Relaxed structures from a DFT study of Nb on Y's site in YOF (R-3m)

They can include metastable forms and reference structures, such as a clean host or a free molecule. Learned potentials proposed many of the starting structures, and made any amorphous part.

A periodic cell (F22NbO22Y21, charge -4, atomic moments summing to 1.5 μB), relaxed in r2SCAN with forces of up to 0.14 eV/Å left:
66
Lattice="7.5924 -6.5752 0 -7.5924 -2.1917 6.2998 -1.8981 -7.6711 -6.2998" pbc="T T T"
F 0.109 -8.837 -5.691
Y -1.969 -9.913 -4.554
Y 1.881 -9.874 -4.588
Y 3.849 -13.218 -4.435
O -1.77 -7.787 -4.352
O -0.012 -10.975 -4.01
O 3.723 -10.931 -4.042
O 1.911 -7.69 -4.01
O -0.059 -13.161 -2.27
O -5.764 -9.918 -2.25
O 1.892 -9.903 -2.33
O -1.786 -9.812 -2.294
O 5.696 -9.818 -2.25
O -0.049 -6.793 -2.288
Nb -2.259 -7.534 -2.242
O 3.7 -6.627 -2.226
O -4.012 -6.498 -2.026
Y -3.751 -10.826 -1.757
Y 3.827 -10.956 -1.741
Y -0.01 -10.95 -1.721
Y 1.828 -7.751 -1.709
Y -5.757 -7.724 -1.725
Y 5.666 -7.613 -1.743
Y -0.133 -4.563 -1.749
F -5.656 -12.103 -0.712
F -1.92 -11.99 -0.687
F -7.628 -8.788 -0.664
F 3.748 -8.817 -0.67
F -3.799 -8.741 -0.651
F 1.786 -5.544 -0.706
F 1.764 -12.004 -0.592
F -1.939 -5.452 -0.565
F -0.028 -2.22 -0.642
F 0.213 -8.96 -0.507
F -1.892 -14.195 0.62
F 5.602 -7.727 0.642
F 3.712 -4.409 0.639
F -3.824 -10.945 0.661
F -5.711 -7.689 0.681
F -1.898 -7.712 0.718
F 1.939 -7.657 0.72
F -3.849 -4.392 0.71
F -0.015 -4.418 0.695
F -0.086 -11.044 0.806
Y 1.893 -5.478 1.74
Y -1.923 -12.166 1.786
Y -7.598 -8.783 1.752
Y -3.749 -8.758 1.774
Y -0.094 -8.774 1.771
Y 3.805 -8.755 1.784
Y -1.92 -5.596 1.781
Y -5.737 -5.467 1.759
O -1.948 -9.968 2.297
O 1.868 -9.872 2.307
O -7.562 -6.619 2.322
O -3.887 -6.557 2.285
O 0.048 -6.578 2.277
O 3.707 -6.574 2.313
O -1.933 -3.371 2.285
O -5.732 -5.538 4.044
O 0.038 -8.831 4.06
O -1.893 -5.401 4.054
Y -3.753 -6.613 4.55
Y -0.084 -6.616 4.543
Y -5.719 -3.379 4.591
F -1.911 -7.681 5.704

A periodic cell (F22NbO22Y21, charge -2, atomic moments summing to 1.6 μB), relaxed in r2SCAN with forces of up to 0.24 eV/Å left:
66
Lattice="7.5924 -6.5752 0 -7.5924 -2.1917 6.2998 -1.8981 -7.6711 -6.2998" pbc="T T T"
F 0.073 -8.824 -5.691
Y -1.901 -9.908 -4.581
Y 1.884 -9.836 -4.6
Y 3.863 -13.119 -4.5
O -1.815 -7.765 -4.311
O -0.004 -10.976 -4.026
O 3.728 -10.908 -4.043
O 1.915 -7.649 -4.035
O 1.894 -9.854 -2.354
O -0.013 -13.133 -2.271
O -5.727 -9.874 -2.294
O -1.825 -9.747 -2.329
O 0.007 -6.746 -2.29
O 5.685 -9.817 -2.233
Nb -2.117 -7.333 -2.245
O -3.989 -6.499 -2.139
Y 3.79 -10.935 -1.755
Y -0.099 -4.51 -1.765
Y -3.741 -10.854 -1.742
Y -0.017 -10.885 -1.732
Y -5.741 -7.693 -1.704
Y 1.884 -7.702 -1.735
Y 5.691 -7.646 -1.705
F -1.917 -11.981 -0.752
F -5.638 -12.048 -0.722
F -7.615 -8.777 -0.673
F 3.749 -8.781 -0.681
F -1.945 -5.607 -0.687
F 1.836 -5.495 -0.711
F -0.016 -2.193 -0.679
F 1.836 -11.939 -0.621
F -3.893 -8.795 -0.614
F 0.233 -8.9 -0.542
F -1.875 -14.15 0.62
F -3.767 -10.965 0.69
F 5.628 -7.705 0.668
F -5.731 -7.617 0.682
F 1.953 -7.616 0.73
F -3.753 -4.374 0.694
F -0.055 -4.416 0.655
F 3.76 -4.39 0.656
F -0.084 -11.016 0.756
F -1.897 -7.695 0.831
Y -3.775 -8.764 1.727
Y -0.037 -8.771 1.721
Y -7.616 -8.729 1.742
Y -5.703 -5.46 1.743
Y -1.909 -5.513 1.74
Y -1.909 -12.111 1.8
Y 3.797 -8.743 1.752
Y 1.916 -5.484 1.75
O -1.915 -9.887 2.338
O 1.884 -9.857 2.28
O -7.544 -6.558 2.316
O -3.826 -6.563 2.307
O 0.018 -6.564 2.301
O 3.792 -6.558 2.317
O -1.897 -3.295 2.312
O -0.007 -8.756 4.019
O -3.793 -8.747 4.034
O -5.715 -5.486 4.036
O -1.899 -5.482 3.998
Y -3.811 -6.558 4.574
Y -0.011 -6.55 4.56
Y -5.716 -3.311 4.565
F -1.881 -7.652 5.658

A periodic cell (F22NbO22Y21, charge -1, atomic moments summing to 1 μB), relaxed in r2SCAN with forces of up to 0.15 eV/Å left:
66
Lattice="7.5924 -6.5752 0 -7.5924 -2.1917 6.2998 -1.8981 -7.6711 -6.2998" pbc="T T T"
F 0.024 -8.79 -5.63
Y 1.896 -9.87 -4.571
Y 3.812 -13.209 -4.517
Y -1.939 -9.822 -4.517
O -1.83 -7.627 -4.122
O 3.795 -10.966 -4.015
O 0.002 -10.947 -3.989
O 1.9 -7.66 -3.999
O 0.005 -13.162 -2.282
O -5.742 -9.893 -2.269
O 1.916 -9.857 -2.307
O 5.697 -9.842 -2.312
O -0.129 -6.659 -2.287
O -1.808 -9.849 -2.231
O -3.75 -6.499 -2.228
Nb -2.055 -7.756 -1.925
Y -3.786 -10.904 -1.764
Y -5.637 -7.697 -1.755
Y 0.039 -10.963 -1.718
Y 3.814 -10.923 -1.719
Y 1.843 -7.681 -1.727
Y 5.689 -7.657 -1.736
Y -0.042 -4.428 -1.72
F -5.673 -12.06 -0.689
F -1.907 -12.031 -0.699
F 1.906 -12.048 -0.681
F -7.588 -8.767 -0.677
F -3.768 -8.753 -0.692
F 3.789 -8.757 -0.68
F 1.846 -5.508 -0.726
F -1.902 -5.383 -0.654
F -0.025 -2.195 -0.676
F 0.1 -8.83 -0.633
F -1.902 -7.677 0.629
F -1.889 -14.208 0.665
F -0.005 -11.007 0.713
F -3.8 -10.942 0.686
F -5.67 -7.668 0.672
F 5.673 -7.678 0.668
F 1.924 -7.649 0.705
F -3.82 -4.366 0.706
F 0.025 -4.375 0.699
F 3.76 -4.392 0.672
Y -1.904 -12.065 1.726
Y -7.573 -8.762 1.721
Y -3.779 -8.758 1.733
Y -0.007 -8.756 1.704
Y -1.896 -5.504 1.704
Y 1.885 -5.462 1.749
Y 3.821 -8.745 1.769
Y -5.693 -5.47 1.751
O -1.899 -9.856 2.286
O 1.883 -9.859 2.295
O -7.585 -6.593 2.314
O -3.799 -6.574 2.295
O -0.005 -6.58 2.29
O 3.762 -6.543 2.296
O -1.898 -3.336 2.282
O -3.803 -8.763 4.009
O -0.012 -8.759 4.011
O -5.702 -5.49 4.021
O -1.896 -5.48 4.005
Y -3.788 -6.567 4.571
Y -0.004 -6.567 4.573
Y -5.726 -3.3 4.577
F -1.904 -7.669 5.633

A periodic cell (F44NbO44Y43, charge +2), relaxed in r2SCAN:
132
Lattice="-1.8981 -1.0959 12.5995 -11.3886 2.1917 -6.2998 3.7962 -10.9587 -6.2998" pbc="T T T"
O -7.593 -8.766 -10.256
O -7.593 -4.341 -8.624
O -5.964 -7.834 -8.489
Nb -7.594 -8.767 -8.229
Y -3.745 -8.825 -7.996
Y -5.722 -5.419 -7.999
F -3.901 -6.64 -7.1
F -1.894 -9.878 -6.991
F -7.59 -6.412 -6.968
F -9.475 -3.271 -6.999
F -7.584 -8.766 -6.081
F -1.941 -5.524 -5.66
F 0.017 -8.787 -5.629
F -3.735 -8.74 -5.602
F -5.647 -5.458 -5.607
F -9.528 -5.441 -5.606
F -7.63 -2.153 -5.585
F -9.513 1.113 -5.611
Y 1.884 -9.851 -4.653
Y -5.661 -9.874 -4.609
Y -1.879 -9.866 -4.551
Y -3.794 -6.582 -4.575
Y 0.002 -6.584 -4.568
Y -7.582 -6.543 -4.604
Y -5.683 -3.282 -4.558
Y -7.591 -0.001 -4.561
Y -9.49 -3.276 -4.544
O -5.731 -7.696 -4.075
O -1.87 -7.676 -4.004
O 1.901 -7.736 -3.97
O -7.59 -4.378 -4.019
O -3.787 -4.389 -4.002
O -5.686 -1.097 -4.015
O -9.554 -1.059 -3.941
O -5.686 -9.86 -2.316
O -1.896 -9.88 -2.286
O -7.576 -6.573 -2.308
O -3.797 -6.596 -2.325
O 0.022 -6.57 -2.289
O -9.46 -3.287 -2.272
O -5.68 -3.296 -2.289
O -1.885 -3.287 -2.301
O -7.547 -0.03 -2.315
O -3.777 0.001 -2.298
O 2.169 -10.013 -2.194
O -11.379 0.313 -2.187
Y -9.467 -7.672 -1.784
Y -5.686 -7.676 -1.77
Y -0.004 -4.385 -1.761
Y -1.89 -1.101 -1.767
Y -1.886 -7.676 -1.742
Y 1.927 -7.603 -1.704
Y -7.572 -4.401 -1.733
Y -3.783 -4.395 -1.738
Y -9.411 -1.11 -1.689
Y -5.653 -1.114 -1.737
F 0.105 -8.822 -0.791
F -7.589 -8.773 -0.694
F -3.79 -8.761 -0.685
F -9.489 -5.503 -0.691
F -5.665 -5.485 -0.677
F -1.901 -5.488 -0.693
F -7.559 -2.19 -0.669
F -3.768 -2.197 -0.684
F 0.01 -2.186 -0.681
F -9.33 1.007 -0.66
F -0.028 -10.93 0.691
F -9.479 -7.704 0.68
F -5.712 -7.685 0.671
F -1.843 -7.69 0.661
F -7.596 -4.433 0.703
F -3.758 -4.365 0.724
F 0.005 -4.371 0.674
F -9.488 -1.149 0.691
F -5.633 -1.084 0.717
F -1.869 -1.084 0.688
Y -7.566 -8.757 1.651
Y -3.793 -8.772 1.732
Y 0.012 -8.766 1.717
Y -9.484 -5.481 1.728
Y -5.687 -5.489 1.738
Y -1.889 -5.484 1.742
Y -11.388 -2.188 1.714
Y -7.583 -2.201 1.738
Y -3.788 -2.197 1.736
Y 0.006 -2.217 1.653
O 1.955 -9.886 2.222
O -11.383 0.055 2.22
O -1.901 -9.857 2.282
O -7.59 -6.651 2.349
O -3.791 -6.592 2.279
O 0.003 -6.558 2.303
O -9.489 -3.292 2.281
O -5.693 -3.301 2.279
O -7.581 -0.001 2.271
O -5.752 -9.827 2.351
O -1.824 -3.258 2.354
O -3.719 0.035 2.353
O -3.788 -8.787 4.013
O 0.031 -8.777 3.971
O -5.706 -5.478 4.014
O -1.917 -5.488 4.014
O -11.402 -2.164 3.965
O -7.597 -2.183 4.007
O -3.833 -2.213 3.982
Y -1.882 -9.861 4.541
Y -9.501 -3.252 4.549
Y -11.382 0.019 4.513
Y -3.803 -6.596 4.557
Y 0.008 -6.579 4.557
Y -5.717 -3.296 4.561
Y -1.964 -3.309 4.602
Y -3.834 -0.053 4.602
Y -7.603 0.008 4.56
F 0.002 -4.283 5.508
F 0.018 -10.957 5.616
F -1.873 -7.685 5.605
F -7.632 -4.382 5.61
F -3.795 -4.383 5.604
F -2.029 -1.178 5.623
F -9.514 -1.081 5.608
F -5.694 -1.096 5.617
F 0.017 -6.563 6.972
F -5.704 -3.303 6.969
F -1.891 -3.336 6.989
F -7.633 0.01 7.003
Y -3.805 -4.399 8.026
Y -5.7 -1.097 8.029
Y -1.919 -1.111 7.988
O -1.907 -5.505 8.566
O -3.796 -2.199 8.56
O -1.899 -1.097 10.282

A periodic cell (F44NbO44Y43, atomic moments summing to 1.7 μB), relaxed in r2SCAN:
132
Lattice="-1.8981 -1.0959 12.5995 -11.3886 2.1917 -6.2998 3.7962 -10.9587 -6.2998" pbc="T T T"
O -7.591 -8.767 -10.283
O -5.76 -7.71 -8.569
O -7.593 -4.379 -8.591
Nb -7.591 -8.767 -8.063
Y -3.814 -8.774 -8.028
Y -5.712 -5.493 -8.03
F -1.899 -9.866 -6.984
F -7.592 -6.575 -7.001
F -3.815 -6.586 -7.001
F -9.486 -3.288 -6.986
F -7.592 -8.766 -5.683
F -3.793 -8.767 -5.615
F 0.006 -8.77 -5.613
F -9.493 -5.477 -5.616
F -5.695 -5.479 -5.616
F -1.904 -5.486 -5.619
F -7.6 -2.182 -5.609
F -9.496 1.102 -5.611
Y -5.697 -9.859 -4.585
Y -1.891 -9.864 -4.561
Y 1.914 -9.872 -4.555
Y -7.593 -6.581 -4.584
Y -3.798 -6.577 -4.567
Y 0.002 -6.581 -4.562
Y -9.492 -3.282 -4.561
Y -5.696 -3.287 -4.565
Y -7.595 0.004 -4.56
O -5.7 -7.674 -4.019
O -1.898 -7.672 -4.01
O 1.9 -7.685 -4
O -7.595 -4.383 -4.014
O -3.797 -4.385 -4.011
O -9.502 -1.086 -3.996
O -5.696 -1.094 -4.009
O -5.694 -9.861 -2.299
O -1.89 -9.866 -2.29
O 1.967 -9.901 -2.272
O -7.592 -6.576 -2.298
O -3.796 -6.579 -2.295
O 0.006 -6.58 -2.29
O -9.49 -3.282 -2.288
O -5.693 -3.289 -2.291
O -1.895 -3.289 -2.294
O -7.587 -0.002 -2.288
O -3.792 -0.001 -2.292
O -11.387 0.077 -2.27
Y -9.487 -7.673 -1.742
Y -5.697 -7.673 -1.739
Y -1.894 -7.674 -1.736
Y 1.915 -7.684 -1.731
Y -7.593 -4.385 -1.739
Y -3.794 -4.386 -1.736
Y 0.003 -4.386 -1.736
Y -9.491 -1.075 -1.73
Y -5.688 -1.098 -1.734
Y -1.89 -1.095 -1.743
F -7.593 -8.768 -0.683
F -3.795 -8.767 -0.685
F 0.02 -8.779 -0.702
F -9.488 -5.482 -0.685
F -5.691 -5.48 -0.684
F -1.896 -5.482 -0.685
F -7.589 -2.189 -0.683
F -3.788 -2.193 -0.684
F 0.004 -2.188 -0.685
F -9.49 1.095 -0.699
F 0 -10.958 0.681
F -9.488 -7.678 0.687
F -5.697 -7.673 0.688
F -1.891 -7.674 0.683
F -7.591 -4.392 0.689
F -3.788 -4.382 0.692
F 0.002 -4.379 0.687
F -9.488 -1.098 0.684
F -5.682 -1.096 0.692
F -1.889 -1.093 0.688
Y -7.604 -8.775 1.748
Y -3.8 -8.767 1.741
Y 0.001 -8.768 1.732
Y -9.489 -5.483 1.737
Y -5.694 -5.485 1.74
Y -1.893 -5.475 1.74
Y -11.388 -2.191 1.731
Y -7.59 -2.193 1.734
Y -3.79 -2.192 1.739
Y 0.002 -2.176 1.746
O -5.707 -9.855 2.305
O -1.899 -9.862 2.29
O 1.904 -9.865 2.28
O -7.593 -6.59 2.303
O -3.791 -6.575 2.292
O 0.001 -6.575 2.291
O -9.491 -3.288 2.288
O -5.691 -3.291 2.291
O -1.883 -3.28 2.304
O -11.387 0.007 2.279
O -7.59 0.002 2.285
O -3.78 0.004 2.302
O -3.8 -8.769 4.013
O 0.004 -8.768 4.004
O -5.699 -5.486 4.013
O -1.895 -5.474 4.012
O -11.389 -2.187 4.003
O -7.593 -2.191 4.008
O -3.798 -2.196 4.011
Y -1.898 -9.863 4.565
Y -3.796 -6.575 4.565
Y 0.002 -6.573 4.563
Y -9.492 -3.283 4.563
Y -5.698 -3.293 4.566
Y -1.893 -3.268 4.57
Y -11.387 0.006 4.557
Y -7.591 0.004 4.56
Y -3.775 -0.01 4.568
F 0.006 -10.961 5.614
F -1.895 -7.673 5.614
F -7.601 -4.386 5.614
F -3.795 -4.382 5.613
F 0.002 -4.365 5.6
F -9.493 -1.091 5.615
F -5.692 -1.096 5.614
F -1.895 -1.095 5.596
F 0.002 -6.576 6.984
F -5.697 -3.29 6.984
F -1.897 -3.289 6.982
F -7.6 0.005 6.99
Y -3.797 -4.385 8.033
Y -5.695 -1.096 8.033
Y -1.891 -1.092 8.013
O -1.898 -5.484 8.586
O -3.794 -2.192 8.582
O -1.893 -1.094 10.298

A periodic cell (F44NbO44Y43, charge -2, atomic moments summing to 1.7 μB), relaxed in r2SCAN with forces of up to 0.10 eV/Å left:
132
Lattice="-1.8981 -1.0959 12.5995 -11.3886 2.1917 -6.2998 3.7962 -10.9587 -6.2998" pbc="T T T"
O -7.704 -8.702 -10.465
O -7.576 -4.36 -8.608
Nb -7.03 -9.092 -8.539
O -5.626 -7.588 -8.528
Y -3.804 -8.82 -8.068
Y -5.705 -5.464 -8.008
F -1.873 -9.876 -6.974
F -3.755 -6.571 -6.957
F -9.469 -3.298 -6.975
F -7.582 -6.406 -6.91
F -9.455 1.073 -5.673
F -3.775 -8.77 -5.604
F -0.017 -8.752 -5.611
F -9.526 -5.49 -5.582
F -5.635 -5.47 -5.58
F -1.874 -5.473 -5.594
F -7.559 -2.208 -5.621
F -7.591 -8.766 -5.447
Y -1.903 -9.875 -4.555
Y -7.583 -6.612 -4.589
Y -3.774 -6.581 -4.561
Y -9.477 -3.325 -4.567
Y -5.681 -3.291 -4.559
Y -5.706 -9.854 -4.55
Y 1.835 -9.83 -4.549
Y 0.015 -6.573 -4.547
Y -7.62 0.018 -4.524
O -5.654 -7.662 -3.984
O -1.885 -7.676 -3.994
O 1.911 -7.628 -4.024
O -7.572 -4.402 -4.013
O -3.768 -4.387 -3.99
O -9.449 -1.191 -4.046
O -5.673 -1.108 -4.006
O -5.681 -9.867 -2.272
O -1.893 -9.869 -2.281
O 1.755 -9.789 -2.345
O -7.582 -6.589 -2.284
O -3.774 -6.58 -2.275
O 0.013 -6.583 -2.274
O -9.472 -3.305 -2.293
O -5.678 -3.313 -2.292
O -1.875 -3.294 -2.279
O -7.494 -0.057 -2.256
O -3.773 -0.009 -2.286
O -11.431 -0.099 -2.24
Y -9.449 -1.064 -1.772
Y -9.481 -7.675 -1.718
Y -5.686 -7.674 -1.723
Y -1.872 -7.685 -1.724
Y 1.933 -7.724 -1.727
Y -7.587 -4.396 -1.742
Y -3.776 -4.395 -1.727
Y 0.023 -4.399 -1.716
Y -5.651 -1.126 -1.729
Y -1.873 -1.096 -1.723
F -7.576 -8.774 -0.676
F -3.779 -8.77 -0.68
F -9.48 -5.468 -0.694
F -5.681 -5.485 -0.684
F -1.886 -5.481 -0.676
F -7.577 -2.222 -0.686
F -3.785 -2.22 -0.692
F 0.02 -2.201 -0.685
F -0.026 -8.761 -0.638
F -9.48 1.082 -0.562
F -0.025 -10.938 0.724
F -5.672 -7.668 0.682
F -1.896 -7.656 0.698
F -9.482 -7.633 0.662
F -7.582 -4.4 0.681
F -3.79 -4.399 0.687
F 0.01 -4.4 0.684
F -9.471 -1.114 0.693
F -5.701 -1.117 0.675
F -1.923 -1.122 0.657
Y -7.561 -8.836 1.749
Y -3.762 -8.755 1.739
Y -9.47 -5.493 1.734
Y -5.699 -5.502 1.748
Y -11.368 -2.206 1.732
Y -7.586 -2.198 1.727
Y -3.782 -2.206 1.731
Y 0.075 -2.185 1.747
Y -0.001 -8.767 1.754
Y -1.886 -5.463 1.755
O -1.892 -9.867 2.311
O 1.878 -9.853 2.316
O -5.589 -9.847 2.255
O -7.582 -6.588 2.299
O -3.788 -6.567 2.306
O -0.009 -6.574 2.312
O -9.473 -3.286 2.29
O -5.699 -3.308 2.283
O -1.889 -3.29 2.295
O -11.376 -0.034 2.305
O -7.588 -0.009 2.301
O -3.835 -0.035 2.269
O -3.776 -8.769 4.02
O 0 -8.761 4.031
O -5.683 -5.477 4.021
O -1.903 -5.487 4.028
O -11.371 -2.206 4.019
O -7.579 -2.199 4.007
O -3.814 -2.219 3.985
Y -1.894 -9.866 4.577
Y -3.798 -6.589 4.577
Y 0.01 -6.56 4.577
Y -9.478 -3.292 4.572
Y -5.688 -3.291 4.561
Y -1.921 -3.284 4.589
Y -11.376 -0.008 4.564
Y -7.574 -0.011 4.578
Y -3.746 -0.006 4.572
F -0.001 -10.957 5.607
F -1.892 -7.669 5.63
F -7.577 -4.382 5.625
F -3.801 -4.389 5.636
F 0.018 -4.406 5.631
F -9.463 -1.107 5.617
F -5.681 -1.119 5.622
F -2.047 -1.188 5.686
F 0.008 -6.572 6.986
F -5.68 -3.3 6.994
F -1.88 -3.34 7.019
F -7.557 -0.011 6.978
Y -5.686 -1.103 8.039
Y -1.871 -1.083 8.009
Y -3.777 -4.385 8.052
O -1.882 -5.491 8.614
O -3.781 -2.2 8.595
O -1.881 -1.1 10.315

A periodic cell (F44NbO44Y43, charge -4, atomic moments summing to 1.6 μB), relaxed in r2SCAN:
132
Lattice="-1.8981 -1.0959 12.5995 -11.3886 2.1917 -6.2998 3.7962 -10.9587 -6.2998" pbc="T T T"
O -7.498 -8.827 -10.884
Nb -7.85 -8.62 -8.726
O -5.648 -7.801 -8.579
O -7.576 -4.3 -8.595
Y -5.82 -5.63 -8.095
Y -3.819 -8.802 -8.043
F -1.912 -9.897 -6.997
F -3.813 -6.587 -6.992
F -9.475 -3.273 -6.978
F -7.591 -6.359 -6.811
F -0.065 -8.74 -5.653
F -9.336 0.997 -5.716
F -7.601 -8.769 -5.552
F -3.757 -8.706 -5.582
F -9.554 -5.463 -5.569
F -5.634 -5.475 -5.565
F -1.925 -5.475 -5.615
F -7.574 -2.198 -5.62
Y -5.719 -9.858 -4.609
Y -1.914 -9.851 -4.566
Y -7.605 -6.6 -4.58
Y -3.8 -6.573 -4.563
Y -0.015 -6.578 -4.554
Y -9.498 -3.285 -4.575
Y -5.691 -3.308 -4.588
Y -7.589 -0.005 -4.591
Y 1.944 -9.901 -4.53
O 1.821 -7.607 -4.06
O -5.694 -7.673 -3.998
O -1.906 -7.653 -3.987
O -7.596 -4.394 -4.022
O -3.777 -4.372 -3.993
O -9.464 -1.118 -4.038
O -5.656 -1.117 -4.036
O -7.542 -0.032 -2.353
O -5.688 -9.866 -2.295
O -1.922 -9.863 -2.295
O -7.599 -6.579 -2.279
O -3.806 -6.575 -2.285
O -0.011 -6.56 -2.277
O -9.493 -3.283 -2.311
O -5.712 -3.305 -2.315
O -1.893 -3.284 -2.291
O -11.259 0.026 -2.288
O -3.79 0.002 -2.299
O 1.767 -9.798 -2.079
Y 1.978 -7.696 -1.778
Y -9.475 -1.057 -1.76
Y -5.686 -1.11 -1.757
Y -9.509 -7.664 -1.729
Y -5.696 -7.683 -1.733
Y -1.874 -7.687 -1.729
Y -7.615 -4.386 -1.748
Y -3.797 -4.383 -1.735
Y 0.007 -4.399 -1.731
Y -1.889 -1.093 -1.738
F -7.582 -8.776 -0.709
F -3.799 -8.772 -0.685
F -5.699 -5.473 -0.704
F -1.913 -5.483 -0.688
F -9.515 -5.425 -0.735
F -7.588 -2.189 -0.702
F -3.844 -2.225 -0.744
F 0.004 -2.199 -0.709
F -0.083 -8.71 -0.633
F -9.238 0.949 -0.57
F -9.468 -7.553 0.567
F -7.605 -4.383 0.643
F -2.007 -1.165 0.562
F -0.059 -10.907 0.725
F -5.675 -7.661 0.657
F -1.944 -7.662 0.709
F -3.8 -4.39 0.662
F -0.004 -4.414 0.662
F -9.519 -1.165 0.71
F -5.712 -1.115 0.654
Y -0.017 -8.76 1.722
Y -5.689 -5.464 1.739
Y -11.381 -2.205 1.727
Y -7.595 -2.211 1.713
Y -0.052 -2.189 1.746
Y -3.817 -8.77 1.751
Y -7.629 -8.725 1.751
Y -9.504 -5.564 1.768
Y -1.916 -5.49 1.755
Y -3.747 -2.144 1.765
O -1.909 -3.363 2.248
O -3.899 0.027 2.239
O -5.663 -9.878 2.272
O -1.923 -9.859 2.307
O 1.875 -9.856 2.3
O -3.813 -6.58 2.296
O -0.018 -6.567 2.299
O -7.529 -6.53 2.255
O -9.488 -3.298 2.281
O -5.714 -3.3 2.258
O -11.379 -0.007 2.3
O -7.613 -0.008 2.262
O -3.795 -8.759 4.025
O -0.023 -8.755 4.011
O -5.705 -5.501 4.013
O -1.915 -5.463 4.011
O -3.888 -2.271 3.993
O -11.386 -2.194 4.003
O -7.571 -2.199 3.979
Y -9.472 -3.285 4.544
Y -5.715 -3.339 4.549
Y -1.846 -3.109 4.498
Y -3.744 -0.079 4.512
Y -7.576 -0.006 4.536
Y -1.91 -9.853 4.58
Y -3.814 -6.55 4.567
Y -0.024 -6.535 4.563
Y -11.383 -0.002 4.577
F -0.004 -10.953 5.597
F -1.907 -7.646 5.619
F -7.603 -4.399 5.628
F -3.781 -4.381 5.636
F 0 -4.355 5.576
F -9.41 -1.127 5.559
F -5.708 -1.122 5.624
F -2.122 -1.227 5.792
F -0.011 -6.536 6.962
F -5.684 -3.31 6.98
F -1.862 -3.346 7.037
F -7.575 0 6.969
Y -3.775 -4.374 8.022
Y -5.683 -1.087 8.017
Y -1.869 -1.084 8.018
O -1.904 -5.488 8.603
O -3.791 -2.188 8.577
O -1.895 -1.092 10.31

A periodic cell (F44NbO44Y43, charge -3, atomic moments summing to 0.9 μB), relaxed in r2SCAN:
132
Lattice="-1.8981 -1.0959 12.5995 -11.3886 2.1917 -6.2998 3.7962 -10.9587 -6.2998" pbc="T T T"
O -7.458 -8.842 -10.675
Nb -7.914 -8.567 -8.577
O -5.686 -7.826 -8.601
O -7.583 -4.337 -8.555
Y -5.8 -5.625 -8.077
Y -3.827 -8.8 -8.038
F -1.915 -9.889 -6.985
F -3.841 -6.592 -7.001
F -9.491 -3.263 -6.973
F -7.612 -6.602 -6.933
F -9.367 1.019 -5.703
F -3.755 -8.704 -5.573
F -0.054 -8.737 -5.63
F -9.499 -5.466 -5.602
F -5.701 -5.488 -5.608
F -1.936 -5.477 -5.618
F -7.581 -2.196 -5.619
F -7.583 -8.777 -5.477
Y -5.715 -9.858 -4.594
Y -1.91 -9.843 -4.56
Y -7.604 -6.603 -4.587
Y -3.806 -6.57 -4.559
Y -0.019 -6.571 -4.559
Y -9.493 -3.282 -4.564
Y -5.701 -3.298 -4.582
Y -7.587 -0.001 -4.589
Y 1.959 -9.902 -4.467
O -5.684 -7.661 -3.99
O -1.909 -7.644 -3.981
O 1.832 -7.589 -4.033
O -7.597 -4.39 -4.014
O -3.799 -4.372 -4.004
O -9.467 -1.113 -4.032
O -5.666 -1.111 -4.03
O -5.695 -9.861 -2.29
O -1.931 -9.85 -2.282
O -7.605 -6.576 -2.288
O -3.81 -6.56 -2.28
O -0.024 -6.538 -2.279
O -9.496 -3.278 -2.298
O -5.711 -3.293 -2.302
O -1.907 -3.274 -2.293
O -7.55 -0.023 -2.349
O -3.797 0.007 -2.293
O -11.251 0.094 -2.308
O 1.72 -9.76 -2.057
Y 1.918 -7.642 -1.754
Y -9.478 -1.04 -1.75
Y -9.513 -7.66 -1.722
Y -5.701 -7.671 -1.732
Y -1.895 -7.666 -1.722
Y -7.615 -4.381 -1.741
Y -3.805 -4.374 -1.729
Y -0.008 -4.376 -1.733
Y -5.691 -1.102 -1.745
Y -1.895 -1.079 -1.728
F -7.588 -8.767 -0.697
F -3.807 -8.762 -0.679
F -5.704 -5.467 -0.693
F -1.918 -5.467 -0.68
F -9.506 -5.44 -0.703
F -7.594 -2.181 -0.691
F -3.826 -2.206 -0.716
F -0.002 -2.188 -0.704
F -0.105 -8.68 -0.608
F -9.234 0.948 -0.556
F -9.478 -7.595 0.618
F -1.963 -1.136 0.615
F -0.036 -10.935 0.697
F -5.679 -7.651 0.671
F -1.959 -7.644 0.724
F -7.598 -4.379 0.668
F -3.8 -4.379 0.68
F -0.009 -4.401 0.669
F -9.516 -1.169 0.728
F -5.709 -1.114 0.667
Y -0.017 -8.756 1.731
Y -7.601 -8.735 1.747
Y -11.384 -2.2 1.733
Y -7.595 -2.205 1.726
Y -0.027 -2.195 1.743
Y -3.809 -8.762 1.757
Y -9.506 -5.549 1.775
Y -5.694 -5.461 1.75
Y -1.914 -5.477 1.761
Y -3.755 -2.142 1.772
O -5.665 -9.872 2.273
O -1.911 -9.855 2.305
O 1.864 -9.845 2.301
O -3.814 -6.566 2.309
O -0.009 -6.566 2.292
O -7.549 -6.544 2.281
O -9.492 -3.311 2.299
O -5.7 -3.291 2.283
O -1.9 -3.332 2.276
O -11.387 -0.02 2.305
O -7.604 -0.007 2.276
O -3.894 0.017 2.268
O -3.798 -8.756 4.029
O -0.024 -8.745 4.023
O -5.718 -5.501 4.023
O -1.907 -5.448 4.019
O -11.389 -2.197 4.008
O -7.579 -2.199 3.992
O -3.857 -2.241 4.029
Y -1.833 -3.11 4.517
Y -7.59 0 4.545
Y -3.801 -0.05 4.538
Y -1.908 -9.851 4.592
Y -3.811 -6.548 4.573
Y -0.019 -6.534 4.569
Y -9.475 -3.286 4.557
Y -5.711 -3.332 4.563
Y -11.386 0.001 4.571
F -0.004 -10.952 5.61
F -1.911 -7.64 5.623
F -7.598 -4.392 5.631
F -3.796 -4.381 5.634
F -0.002 -4.319 5.571
F -9.428 -1.123 5.57
F -5.717 -1.111 5.623
F -1.942 -1.095 5.701
F -0.011 -6.523 6.959
F -5.689 -3.294 6.985
F -1.888 -3.292 6.995
F -7.579 0.005 6.976
Y -3.792 -4.366 8.023
Y -5.689 -1.085 8.028
Y -1.873 -1.079 8.017
O -1.914 -5.468 8.589
O -3.795 -2.181 8.584
O -1.894 -1.085 10.308
